Calculated properties

Measurements on unstrained Fe3Ge (Fm-3m) find a saturation moment per atom of 1.323 μB (saturation magnetisation).
Q: What does r²SCAN give for Fe3Ge (Fm-3m) (+2% biaxial strain in the (110) plane)?
A: The net moment is 1.84 μB/atom.

Task: estimate the GGA-PBEsol result for TiFe (Cmmm).
Answer: net moment 0.19 μB/atom

Q: What does r²SCAN give for monoclinic Mn3HgTe4 (Pm) (remark: not the ground state)?
A: The net moment is 1.88 μB/atom.

Q: What does mBEEF give for trigonal CoPdAg2In (P3m1)?
A: The net moment is 0.41 μB/atom.

Q: What does GGA-PBEsol give for trigonal Ce2O2S (P-3m1)?
A: The net moment is 0.40 μB/atom.

Task: estimate the PBEsol+SOC result for tetragonal RuNiCu (P4mm).
Answer: net moment 0.07 μB/atom

Q: What does GGA-PBEsol give for tetragonal PdPtNi2 (P4/mmm) (fixed FePtNi2 cell)?
A: The net moment is 0.47 μB/atom.

Task: estimate the r²SCAN result for rhombohedral LuOsH6 (R-3m).
Answer: net moment 0.11 μB/atom